Calculated properties

trigonal CsKSbH in P3m1 by DFT (LDA) => hole effective mass (harmonic mean over directions) 1.122 m₀
Cs2SeI4 in I4/mmm by DFT-r2SCAN => lowest zone-center optical phonon frequency (negative if imaginary) 15.42 cm⁻¹, average ε∞ 3.570, isotropically averaged refractive index n(λ → ∞) 1.889
cubic ScZrRh2 intermetallic in Fm-3m by rev-vdW-DF2 (remark: without LO-TO splitting) => ω_max(Γ) 242 cm⁻¹
tetragonal PtNiCoAl3 intermetallic in P4mm by DFT-PBEsol => formation enthalpy -0.73 eV atom⁻¹
trigonal CsGeSbBr6 in P312 by r²SCAN+D3(BJ) => calculated lowest direct bandgap 3.064 eV
trigonal VMo2S3Se3 in P3m1 by rVV10+SOC => maximum absolute site-resolved orbital moment m_orb 0.013 μB
6H-zinc sulphide in P63mc by DFT-r2SCAN => V/N 19.6 Å³ per atom; vs lab value: ZnS (8-layer polytype, P63mc): volume 19.71 Å³/atom (diffraction)
rhombohedral MgBe4S2Se3 in R3m by DFT-r2SCAN => calculated lowest direct bandgap 4.174 eV
hexagonal Zr5Ta intermetallic in P-62m by DFT-HSE06 (remark: doubtful: the cell is unstable against strain in DFT) => bulk modulus B 111 GPa
monoclinic Ba4SrN2S2 in C2/m by DFT-HSE06 => formation enthalpy -1.17 eV atom⁻¹
Ca3Al2O6 in I4/mmm, at 6 GPa by DFT-r2SCAN (remark: without LO-TO splitting) => ω_max(Γ) 802 cm⁻¹
tetragonal La2PtAg intermetallic in P4/mmm, constrained to the Y2PtAg lattice by HISS => average DOS within approximately ±0.2 eV of the Fermi level 0.799 states/eV per atom, average vF 5.599 10⁵ m/s
hexagonal Hf4CuGaC2 (hafnium copper gallium carbide) in P-6m2 by HSE12 => average DOS within approximately ±0.2 eV of the Fermi level 0.362 states/eV per atom
Y3Sc5O4 in C2 by DFT (LDA) => average DOS within approximately ±0.4 eV of the Fermi level 0.763 states/eV per atom
YBrCl2 in P1 by HSE06+D3 => lowest zone-center optical phonon frequency (negative if imaginary) 44.14 cm⁻¹
KMg2Cd2P3 in R-3m by HISS => calculated lowest direct bandgap 1.820 eV, hole effective mass (harmonic mean over directions) 0.230 m₀